[PBEsol] NiW [No. 123], strained +1.2% in shear between [100] and [001]: computed electronic band gap = 0.0 eV
[PBEsol] double perovskite Ba₂CaIrO₆ (remark: not the ground state): volume per atom = 15 A^3/atom; vs experiment: volume = 14.63 Å³/atom (298 K, diffraction)